tetragonal C₂HfSi (space group P4̄m2, #115) was studied in AM05, where its lowest optical-branch frequency at the BZ center (negative for an imaginary mode) equals 212.4 1/cm.
Within r²SCAN+SOC, cubic AlCuRu₂ (space group Fm3̄m, #225) (remark: doubtful: it includes the strain energy of another functional's geometry) is found to have a heat of formation of -0.1 eV/atom.
Within PBE, cubic Cl₃Cs₄I (space group Im3̄m, #229) is found to have a hole eff. mass (directional harmonic avg.) of 0.949 m0, a G_H of 8.88 GPa, a Young's modulus E in the Hill approximation of 22.93 GPa, a ΔE_mix vs. Pm3̄m CsCl and Pm3̄m CsI of 43.04 meV atom⁻¹, a Poisson's ratio ν_H in the Hill approximation of 0.291 and a longitudinal wave speed c_L in a polycrystal of 2.713 km s⁻¹.
hexagonal La₂O₂S ((0001)-plane biaxial strain: +4.5%) was studied in r²SCAN, where its volume equals 21 Å3/atom. Experimentally, unstrained La2O2S (P-3m1) has a volume of 19.70 Å³/atom (diffraction).
Within PBEsol, orthorhombic Ga₃PSb₂ (space group Imm2, #44) (remark: doubtful: the gap is so narrow that the bands may be crossed or inverted) is found to have a computed band gap of 0.1 eV.
Within WC, Pt2Cu3 (space group P-3m1) is found to have a density of states N(E) averaged over approximately E_F ± 0.2 eV of 0.932 states/eV per atom.
Within PBEsol, Pd (space group Fm-3m) is found to have an elastic tensor component C44 of 77.67 GPa, a Poisson's ratio ν_H in the Hill approximation of 0.380, a longitudinal wave speed c_L in a polycrystal of 4.796 km s⁻¹, a S-wave velocity of the polycrystalline material of 2.113 km s⁻¹ and an elastic Debye temperature θ_D of 290.6 K. When it is measured, the C44 is 71.7 GPa (at room temperature, on a single crystal), the Poisson's ratio is 0.375, the longitudinal speed of sound is 4540 m/s (fcc, 293 K), the transverse speed of sound is 1900 m/s (fcc) and the Debye temperature is 275 K (fcc, 298 K, calorimetric).
Ba2PdO3 (space group Immm) was studied in CHGNet 0.3.0 (machine-learned potential), where its volume equals 18 Å3/atom. In experiments on it, the volume is 17.39 Å³/atom (diffraction).